Task: estimate the r2SCAN meta-GGA result for SrPt3In3 (P63/m, No. 176).
Answer: ε2 at 0.5 eV excluding the intraband (Drude) term 81, ε2 at 0.75 eV excluding the intraband (Drude) term 60, ε2 at 1 eV excluding the intraband (Drude) term 40, ε2 at 1.25 eV excluding the intraband (Drude) term 40, ε2 at 1.5 eV excluding the intraband (Drude) term 24 and ε2 at 2 eV excluding the intraband (Drude) term 14

Task: estimate the r2SCAN meta-GGA result for TaNi12Si3 (P4/mmm, No. 123).
Answer: DOS at the Fermi level 0.21 per eV per atom

Q: What does r2SCAN meta-GGA give for Ta3Mo2Ir (P4/mmm, No. 123)?
A: The DOS at the Fermi level is 0.67 per eV per atom.

Task: estimate the r2SCAN+U result for Na2CrF4 (P21/c, No. 14).
Answer: width of the fully spin-polarized energy window below the VBM 4.86 eV and fully spin-polarised energy range at the bottom of the conduction band 0.02 eV

Task: estimate the r2SCAN meta-GGA result for Ta4W3Ru (Pmmm, No. 47).
Answer: reflectance at 450 nm 54 %, reflectance at 550 nm 56 %, reflectance at 633 nm 58 % and reflectance at 650 nm 59 %

Task: estimate the r2SCAN meta-GGA result for SrNiRhGa2 (I-4m2).
Answer: Fermi-level DOS projected onto Sr 4d orbitals (per eV per Sr atom) 0.30, Fermi-level DOS projected onto Ni 3d orbitals (per eV per Ni atom) 0.22, Fermi-level DOS projected onto Rh 4d orbitals (per eV per Rh atom) 0.29, Fermi-level DOS projected onto Ga 4s orbitals (per eV per Ga atom) 0.048 and Fermi-level DOS projected onto Ga 4p orbitals (per eV per Ga atom) 0.29

Q: What does r2SCAN meta-GGA give for Gd2O2(CO3) (Ama2, No. 40)?
A: The average partial charge on gadolinium by Bader partitioning is 2.19 e, the average partial charge on carbon by Bader partitioning is 2.37 e and the average partial charge on oxygen by Bader partitioning is -1.35 e.

Q: What does r2SCAN meta-GGA give for CaNi2Si3 (Cmcm, No. 63)?
A: The Ni 3d electron count per atom (filled states) is 8.9, the nickel 3d band centre (filled states only, Fermi level at zero) is -3.17 eV, the Si 3p electron count per atom (filled states) is 3.2 and the silicon 3p band centre (filled states only, Fermi level at zero) is -4.80 eV.

Task: estimate the r2SCAN meta-GGA result for Tl2HgGeSe4 (I-42m, No. 121).
Answer: non-SOC r2SCAN band gap 0.91 eV
Experiment gives it a band gap of 1.28 eV (tetragonal I-42m, 300 K, optical absorption).

Task: estimate the r2SCAN meta-GGA result for C15 CaAl2.
Answer: Al–Al nearest-neighbor distance 2.82 angstrom and nearest-neighbour bond length d(Ca–Al) 3.31 angstrom

Q: What does HSE06 hybrid DFT give for NaCd4P3 (R-3m, No. 166)?
A: The computed minimum direct band gap is 0.65 eV and the bandgap calculated with spin–orbit coupling (SOC) is 0.63 eV.
Experimentally, NaCd4P3 (R-3m) has a band gap of 1.0 eV (nanostructure, diffuse reflectance).

Q: What does r2SCAN+rVV10 give for C3H8N10O (P-1)?
A: The electron band mass is 11.00 m_e.

Task: estimate the r2SCAN meta-GGA result for Mg4Zn3Sb2O12 (C2/c).
Answer: conduction-band density-of-states effective mass 0.32 m_e, Nc at room temperature 4.5e+18 cm^-3, energy separation to the next conduction band 1.31 eV, mh* 4.3 m_e, hole DOS mass mdh 13 m_e and valence band effective density of states Nv at room temperature 1.1e+21 cm^-3

Task: estimate the r2SCAN meta-GGA result for CoSi (C2/m, No. 12).
Answer: bulk modulus B0 232 GPa
As measured, CoSi (P213) has a bulk modulus of 207 GPa.

Q: What does r2SCAN meta-GGA give for GeV4S8 (F-43m)?
A: The splitting between the top valence band and the next same-spin band is 0.00 eV.

Task: estimate the r2SCAN meta-GGA result for Zr6Co2Ir (Immm, No. 71).
Answer: unscreened Drude plasma energy 2.12 eV, smallest eigenvalue of the unscreened plasma frequency tensor 1.80 eV, lowest plasmon frequency 17.51 eV, solar absorptivity of the opaque material 40 %, VLT (10 nm film) 16 % and width of the energy range where the principal components of Re ε differ in sign 0.00 eV

Task: estimate the r2SCAN meta-GGA result for Rh3In2Sn (P-3m1).
Answer: real part ε1 of the complex permittivity for 633 nm light 2.9 and Im(ε) at 633 nm 15

Q: What does r2SCAN meta-GGA give for Mg3Rh2PdIn3 (P-62m, No. 189)?
A: The bulk modulus B0 is 102 GPa.

Task: estimate the r2SCAN meta-GGA result for YBi2IrO8 (Cmmm, No. 65).
Answer: average partial charge on yttrium by Bader partitioning 2.29 e, average partial charge on bismuth by Bader partitioning 2.21 e, average partial charge on iridium by Bader partitioning 2.16 e and average partial charge on oxygen by Bader partitioning -1.11 e

Q: What does r2SCAN meta-GGA give for Ni4Al3Si (R3, No. 146)?
A: The Ni 3d electron count per atom (filled states) is 8.9, the nickel 3d band centre (filled states only, Fermi level at zero) is -2.74 eV, the Al 3p electron count per atom (filled states) is 2.4, the aluminum 3p band centre (filled states only, Fermi level at zero) is -4.84 eV, the Si 3p electron count per atom (filled states) is 3.0 and the silicon 3p band centre (filled states only, Fermi level at zero) is -5.15 eV.

Q: What does r2SCAN meta-GGA give for Ta4GeSi (P4/mcc)?
A: The Ge–Ge nearest-neighbor distance is 2.56 angstrom, the Si–Si nearest-neighbor distance is 2.56 angstrom and the nearest-neighbour bond length d(Ta–Si) is 2.61 angstrom.

Task: estimate the r2SCAN meta-GGA result for Nb2VZn (P4/mmm, No. 123).
Answer: volume per atom 15.8 Å^3/atom

Task: estimate the r2SCAN meta-GGA result for Y3Zr3TaN8 (R-3m, No. 166).
Answer: total DOS at the Fermi energy calculated with SOC 0.16 per eV per atom and cohesive energy with SOC 6.81 eV/atom

Q: What does r2SCAN meta-GGA give for CaYB12 (Fm-3m, No. 225)?
A: The B–B nearest-neighbor distance is 1.64 angstrom, the nearest-neighbour bond length d(Ca–B) is 3.02 angstrom and the nearest-neighbour bond length d(Y–B) is 3.02 angstrom.